When monoclinic TiTa2Mo4 (space group C2/m, #12) is calculated with GGA-PBEsol, the atomic volume is 16.0 Å3/atom.
We ran GGA-PBEsol on MgScAu (space group P-62m) and found that its atomic volume is 19.7 Å3/atom.
When Ir2AgZn5 (space group I4/mmm) (+1% uniaxial strain along [100]) is calculated with GGA-PBEsol, the atomic volume is 13.8 Å3/atom.
When Cs3Ag2I (space group P4/mmm) (+1.5% uniaxial strain along [100]) is calculated with MACE-MPA-0 (machine-learned potential), the atomic volume is 48.0 Å3/atom.
When hexagonal Pt2Ga (space group P6_3/mmc, #194) is calculated with GGA-PBEsol, the atomic volume is 14.8 Å3/atom. In experiments on Pt2Ga (Pmma), the volume is 14.67 Å³/atom (diffraction).
When tetragonal ordered W0.5Mo0.5O3 (space group P4/mmm, #123) (at 7.5 GPa) is calculated with GGA-PBEsol, the atomic volume is 13.3 Å3/atom.
We ran GGA-PBEsol on rhombohedral CuCo2IO6 (space group R3, #146) and found that its atomic volume is 10.5 Å3/atom.
When orthorhombic CS2 (space group Pnma, #62) (at 2 GPa) is calculated with r²SCAN+D3(BJ)-ATM, the atomic volume is 22.0 Å3/atom.